Computed values

When PbTiO3 (P4mm) is measured, the Debye temperature is 337 K (polycrystal, calorimetric, specific heat). According to PET-OMat-S (machine-learned potential), cubic PbTiO3 in Pm-3m has a longitudinal sound velocity v_l (polycrystalline) of 5.998 km s⁻¹, an aggregate shear-wave velocity V_S of 3.334 km s⁻¹ and an elastic Debye temperature θ_D of 476.0 K.
Measurements on ZnO (P63mc) find a longitudinal speed of sound of 6350 m/s and a Debye temperature of 440 K (calorimetric, adiabatic calorimetry below 20 K). Measurements on ZnO (ZnO structure, P63mc) find a transverse speed of sound of 2.8 km/s (polycrystal). At the PET-MAD-S 1.6 (machine-learned potential) level, rock-salt ZnO in Fm-3m shows a longitudinal sound velocity v_l (polycrystalline) of 6.322 km s⁻¹, an aggregate shear-wave velocity V_S of 3.291 km s⁻¹ and an elastic Debye temperature θ_D of 514.3 K.
According to MACE-MPA-0+D3(BJ) (machine-learned potential), Sr₃ZnO₄ in Pm-3m, No. 221 has a longitudinal sound velocity v_l (polycrystalline) of 5.968 km s⁻¹, an aggregate shear-wave velocity V_S of 3.524 km s⁻¹ and an elastic Debye temperature θ_D of 465.0 K.
According to MACE-MPA-0 (machine-learned potential), YPdBi in F-43m, No. 216 (in the unit cell of YNiBi) has a longitudinal sound velocity v_l (polycrystalline) of 4.593 km s⁻¹, an aggregate shear-wave velocity V_S of 2.178 km s⁻¹ and an elastic Debye temperature θ_D of 256.8 K.
In the lab, CoSi (P213) shows a Debye temperature of 625 K (B20, from elastic constants). According to PET-OMat-S (machine-learned potential), B20 CoSi in P213 has a longitudinal sound velocity v_l (polycrystalline) of 7.485 km s⁻¹, an aggregate shear-wave velocity V_S of 4.178 km s⁻¹ and an elastic Debye temperature θ_D of 625.4 K.
At the PET-OMAD-S (machine-learned potential) level, Sc₃BSn in Pm-3m, No. 221 shows a longitudinal sound velocity v_l (polycrystalline) of 6.238 km s⁻¹, an aggregate shear-wave velocity V_S of 3.898 km s⁻¹ and an elastic Debye temperature θ_D of 475.1 K.
According to SevenNet-l3i5 (machine-learned potential), LiAu₃ in Pm-3m, No. 221 (in the unit cell of NiAu₃) has a longitudinal sound velocity v_l (polycrystalline) of 3.185 km s⁻¹, an aggregate shear-wave velocity V_S of 1.290 km s⁻¹ and an elastic Debye temperature θ_D of 171.1 K.
In the lab, unstrained SnS (Pnma) shows a longitudinal speed of sound of 3715 m/s (ultrasonic pulse echo), a transverse speed of sound of 1701 m/s (ultrasonic pulse echo) and a Debye temperature of 190 K (effective lattice temperature seen by Sn, high-temperature region, 119Sn Mössbauer recoil-free fraction). According to DFT (LDA), SnS in Fm-3m, No. 225 (in the unit cell of PbS) has a longitudinal sound velocity v_l (polycrystalline) of 4.281 km s⁻¹, an aggregate shear-wave velocity V_S of 2.546 km s⁻¹ and an elastic Debye temperature θ_D of 286.2 K.
At the MACE-MPA-0 (machine-learned potential) level, Ir₃In in Pm-3m, No. 221 shows a longitudinal sound velocity v_l (polycrystalline) of 4.568 km s⁻¹, an aggregate shear-wave velocity V_S of 2.329 km s⁻¹ and an elastic Debye temperature θ_D of 309.6 K.
According to PET-OMat-S+D3(BJ) (machine-learned potential), Ca₃BiCl₃ in Pm-3m, No. 221 has a longitudinal sound velocity v_l (polycrystalline) of 4.076 km s⁻¹, an aggregate shear-wave velocity V_S of 2.341 km s⁻¹ and an elastic Debye temperature θ_D of 248.0 K.
At the MACE-MPA-0 (machine-learned potential) level, LiAg in Pm-3m, No. 221 (in the unit cell of LiPt) shows a longitudinal sound velocity v_l (polycrystalline) of 4.685 km s⁻¹, an aggregate shear-wave velocity V_S of 2.140 km s⁻¹ and an elastic Debye temperature θ_D of 306.6 K.
Experiment gives NbCo2 (Fd-3m) a Debye temperature of 495 K (MgCu2 type, calorimetric, extrapolated to 0 K). According to PET-OMat-S (machine-learned potential), NbCo₂ in Fd-3m, No. 227 has a longitudinal sound velocity v_l (polycrystalline) of 6.166 km s⁻¹, an aggregate shear-wave velocity V_S of 3.474 km s⁻¹ and an elastic Debye temperature θ_D of 493.9 K.